Computed values

formula & space group & case & method & computed minimum direct band gap [eV] & lab value \\
\hline
SnGeO₄ & No. 65 & under biaxial strain of +2% in the (001) plane, other dimensions fixed & GLLB-SC & 2.417 & - \\
GaAl₃O₆ & No. 148 & - & GW (G0W0 from PBE) & 7.085 & GaAl3O6 (alloy, R-3c): band gap = 7.88 eV (film, XPS energy-loss onset) \\
CdZn₃Te₄ & No. 8 & biaxial ε∥ = -0.75%, (001) plane & HSE06@PBE & 1.900 & - \\
Cd5ZnSSe5 & Pm & +2.4% uniaxial strain along [010] & RPBE & 0.684 & - \\
SnPb₃O₄ & No. 107 & biaxial ε∥ = +2.4%, (001) plane & GW (G0W0 from PBE) & 1.950 & - \\
AlGaPAs & Pmc21 & +1.2% shear strain between [001] and [010] & PBEsol+D3(BJ) & 1.226 & - \\
alpha-germanium monotelluride & No. 160 & - & DFT-LDA & 0.463 & - \\
Zn₂SSe & No. 156 & under uniaxial strain of -2.25% in the [0001] direction, other dimensions fixed & DFT-LDA & 1.487 & - \\
GaAl₂N₂P & No. 4 & - & HSE06@PBE & 3.602 & - \\
cadmium metastannate & No. 12 & - & DFT (PBE) & 0.552 & CdSnO3 (Pnma): band gap = 3.0 eV (powder) \\
Ruddlesden-Popper Sr₂ZrO₄ & - & under biaxial strain of -4.5% in the (001) plane, other dimensions fixed & HSE06@PBE & 5.604 & - \\
Ba2ZrTiO6 & P4/mmm & -1.5% uniaxial strain along [001] & DFT-LDA & 1.991 & - \\
LuTaO4 & P-4m2 & at 3 GPa & mBJ & 4.259 & - \\
sinoite (disilicon dinitride oxide) & - & biaxial ε∥ = -3%, (001) plane & DFT (PBEsol) & 5.402 & - \\
InGaAl₂O₆ & No. 146 & uniaxially strained by +0.8% along [0001] & HSE06@PBE & 4.684 & - \\
Ga₂PAs & No. 156 & biaxial ε∥ = +2.4%, (0001) plane & HSE06@PBE & 1.211 & GaP0.5As0.5 (alloy, F-43m): smallest direct gap = 2.04 eV (polycrystal, 1e+17 carriers per cm³, 300 K, electroreflectance) \\
In2ClI & Amm2 & +2.4% biaxial strain in the (001) plane & GLLB-SC & 2.288 & - \\
MgCuP & No. 62 & - & r2SCAN+rVV10 & 1.203 & - \\
bismuth scandium oxide & No. 140 & - & HSE06 hybrid DFT & 2.217 & - \\
TaNbSe5 & Cm & - & HSE06@PBE & 1.315 & - \\
ZrGeO4 & I-4m2 & - & HSE06 hybrid DFT & 4.800 & - \\
LaLuNb₂O₈ & No. 5 & - & MS2 & 3.904 & - \\
W₂SSe₃ & No. 156 & under uniaxial strain of +1.5% in the [1-100] direction, other dimensions fixed & r2SCAN+rVV10 & 1.243 & - \\
Sr₃HfTi₂O₉ & No. 164 & biaxial ε∥ = +3%, (0001) plane & HSE06 hybrid DFT & 3.742 & - \\